* Sc3Pt2In (101) surface [P4/mmm], t_film = 6.3 Å: vdW-DF2 calculated bandgap energy 0.00 eV
* Mo2CoIr2Si4 [Imm2]: DFT (r2SCAN) calculated bandgap energy 0.00 eV
* Co4Fe4PdPt3Ni4 [C2/m]: PBEsol+DMFT calculated bandgap energy 0.00 eV
* Ag2PbBr4 (110) surface [C2/m], t_film = 12.7 Å: HSE03 calculated bandgap energy 3.40 eV
* RuRhCo3 [Cm]: WC calculated bandgap energy 0.00 eV
* LiLa2TaO6 (11-20) surface [R-3], t_film = 5.7 Å: HISS+SOC calculated bandgap energy 5.60 eV
* TaPd6Cu5 [Cmmm], (010) surface, 17.6 Å film: vdW-DF3-opt1 calculated bandgap energy 0.00 eV
* Hf3Ti2In, thin film exposing the (010) face, ~13 Å thick ({110} of the parent tetragonal lattice): hybrid DFT (HSE06) calculated bandgap energy 0.00 eV
* Ti3Co2Ga3 (10-10) surface [P-62m], t_film = 17.1 Å: DFT (r2SCAN) calculated bandgap energy 0.00 eV
* Pb2CdO2Cl2 [C2/m], ultrathin sheet, 1-layer slab: hybrid DFT (HSE06) calculated bandgap energy 4.23 eV
* Mn2Ni3 [C2/m]: DFT (PBEsol) calculated bandgap energy 0.00 eV
* KLiZnTe2 (100) surface [C2/m], t_film = 6.0 Å: DFT (PBEsol) calculated bandgap energy 1.47 eV
* SrCa3Ge2 (010) surface [Pmc21], t_film = 9.0 Å: hybrid DFT (HSE06) calculated bandgap energy 0.40 eV
* Ti3Bi (100) surface [I4/mcm], t_film = 10.7 Å: hybrid DFT (HSE06) calculated bandgap energy 0.00 eV; vs experiment: bulk Ti3Bi (phase not stated): band gap 0 eV (a metal, no gap)
* BeHg2Te3 [Cmc21], (100) surface, 6.5 Å film: HISS calculated bandgap energy 2.34 eV
* Cu4C4N4TeSeS2 [Cm]: DFT (PBEsol) calculated bandgap energy 1.71 eV
* Ta2RuPt [C2/m], (001) surface, 14.5 Å film: DFT (PBEsol) calculated bandgap energy 0.00 eV
* CoMnS3 (100) surface [P21/m], t_film = 22.6 Å: PBEsol+DMFT calculated bandgap energy 0.00 eV
* Zr3Zn4In2 [C2/m], (010) surface, 4.4 Å film: DFT (PBEsol) calculated bandgap energy 0.00 eV
* UAu2Al2 [Cmme]: HSE03 (remark: not the ground state) calculated bandgap energy 0.00 eV
* V2Pd [P4/nmm]: vdW-DF2 calculated bandgap energy 0.00 eV
* ScRhCuSi2 [I-4m2]: HISS calculated bandgap energy 0.00 eV
* aluminum antimonide (010) surface [Cm], t_film = 8.0 Å: HISS calculated bandgap energy 0.00 eV; vs experiment: bulk AlSb (zincblende, F-43m): band gap 1.58 eV (300 K)
* SrNiAl2 [Cmcm]: DFT (PBEsol) calculated bandgap energy 0.00 eV
* Ti4CoGe3 (101) surface [I4/mcm], t_film = 8.8 Å: hybrid DFT (HSE06) calculated bandgap energy 0.00 eV
* CoPtNi3 (110) surface [I4mm], t_film = 3.6 Å: HISS calculated bandgap energy 0.00 eV
* Sb4S3Se3 [Pmc21], sheet, 2 layers: rev-vdW-DF2 calculated bandgap energy 0.81 eV; vs experiment: Sb4S3Se3 (alloy, Pnma): band gap 1.33 eV (nanostructure, optical absorption)
* MoNi8 (100) surface [I4/mmm], t_film = 7.4 Å: DFT (PBEsol) calculated bandgap energy 0.00 eV
* Sb2S3 [P-1]: r2SCAN+D3(BJ) calculated bandgap energy 2.12 eV; vs experiment: Sb2S3 (antimonite, Pnma): band gap 1.7 eV
* Ga2Al3PAs4 (11-20) surface [R3m], t_film = 8.0 Å: HISS calculated bandgap energy 2.06 eV
* Ga2Al3P3Sb2 [Imm2]: hybrid DFT (HSE06) calculated bandgap energy 1.48 eV
* CaCoSi (100) surface [P4/nmm], t_film = 13.5 Å: hybrid DFT (HSE06) calculated bandgap energy 0.00 eV